Computed values

YHfPt6 [P4/mmm] by DFT (PBEsol) -> elastic constant C33 320.1 GPa, elastic constant C44 123.7 GPa, νH 0.303, longitudinal wave velocity of the polycrystalline aggregate 4.420 km s⁻¹, polycrystalline transverse sound velocity 2.348 km s⁻¹, Debye temperature from elastic constants 308.2 K
ZrSnS2Se2 [Cm] by PET-MAD-S 1.6 (machine-learned potential) -> lowest optical-branch frequency at the BZ center (negative for an imaginary mode) 42.27 cm^-1
Rh₆IrPt [P4/mmm] by r2SCAN meta-GGA -> length of lattice vector a 3.827 angstrom, lattice constant c 7.659 angstrom, density 14.88 g/cm^3, mean nearest-neighbor separation 2.689 angstrom
YPd5Al4 [P4/mmm], +1.5% uniaxial strain along [100] by DFT (PBEsol) (remark: doubtful) -> electronic density of states near the Fermi level (within about 0.2 eV) 0.396 states/eV per atom
KAuTeSe₂ [C2/c] by DFT (PBEsol) -> polycrystalline transverse sound velocity 1.148 km s⁻¹, Debye temperature from elastic constants 125.2 K
TiCo [Pnma] by optB88-vdW (remark: doubtful: it includes the strain energy of another functional's geometry) -> formation energy -0.41 eV atom⁻¹ [lab value: TiCo (Pm-3m): formation enthalpy -82.6 kJ/mol (298 K, direct synthesis calorimetry)]
BeHg₃S₄ [P4̄3m] by M06-SX -> calculated Eg (direct) 1.703 eV
Rh7Au [Fm-3m] by HSE06 hybrid DFT -> volume 14.0 Å3/atom